| Formula | Space group | Case | Functional | Remark | Result | observed |
|---|---|---|---|---|---|---|
| HgCd₃MgS₅ | R3m | - | DFT (PBEsol) | doubtful | mean electronic dielectric constant ε∞ 6.764; lattice thermal conductivity at room temperature, averaged over x, y and z 3.304 W m⁻¹ K⁻¹; lattice thermal conductivity κ⊥ (normal to c) at room temperature 4.293 W m⁻¹ K⁻¹; lattice thermal conductivity parallel to c (300 K) 1.325 W m⁻¹ K⁻¹; average lattice thermal conductivity of the isotopically pure crystal at room temperature 3.396 W m⁻¹ K⁻¹; polarization-averaged long-wavelength refractive index 2.601 | - |
| AgCuSc₂ | P4/mmm | - | DFT (PBEsol) | doubtful | mean density of states in a window of roughly ±0.2 eV centred on EF 0.755 states/eV per atom; average vF 3.678 10⁵ m/s | - |
| chalcopyrite InAgSe₂ | I4̄2d | -4.5% uniaxial strain along [110] | GAM | without LO-TO splitting | maximum zone-center phonon frequency (no LO-TO splitting) 181 1/cm | unstrained InAgSe2 (I-42d): highest zone-centre phonon = 219 cm⁻¹ (single crystal, polarised far-infrared reflectivity at room temperature) |
| Cs₆OTe₂ | Fm3̄m | - | DFT (PBEsol) | - | incompressibility 13 GPa | - |
| CaRb₂BrClI₂ | Immm | - | rev-vdW-DF2 | - | E_form -2.11 eV atom⁻¹ | - |
| Ba2MgCaSe4 | P2/m | - | SevenNet-l3i5 (machine-learned potential) | - | lowest zone-centre optic mode frequency (negative when imaginary) 49.93 1/cm | - |
| Ga3Bi3Te4Se2 | P-1 | - | DFT (PBEsol) | - | lattice constant a 7.414 Å; lattice constant b 7.455 Å; c 7.470 Å; crystal density 7.412 g/cm^3; nearest-neighbor distance averaged over all atoms 2.947 Å | - |
| Li₂NaBN₂ | I4/mmm | - | DFT (PBEsol) | doubtful | directionally averaged hole effective mass (harmonic mean) 1.045 m_0 | - |
| MoW₂TaAs₄ | Amm2 | - | DFT (r2SCAN) | - | E_form -0.18 eV atom⁻¹ | - |
| Li₂CaS₂ | P3̄m1 | - | rev-vdW-DF2 | - | E_form -1.82 eV atom⁻¹ | - |
| β-cristobalite SiO₂ | I4̄2d | +4.5% biaxial strain in the (110) plane, other dimensions held | hybrid DFT (HSE06) | - | calculated minimum direct band gap 7.121 eV; E_strained − E_unstrained 17.30 meV/atom; mean in-plane stress (negative in compression) 4.062 GPa | unstrained SiO2 (P42/mnm): optical gap = 8.75 eV (single crystal, 290 K, optical absorption threshold) |
| Fe5Al4Si | P4/mmm | - | SevenNet-0 (machine-learned potential) | - | lowest zone-centre optic mode frequency (negative when imaginary) 65.87 1/cm | - |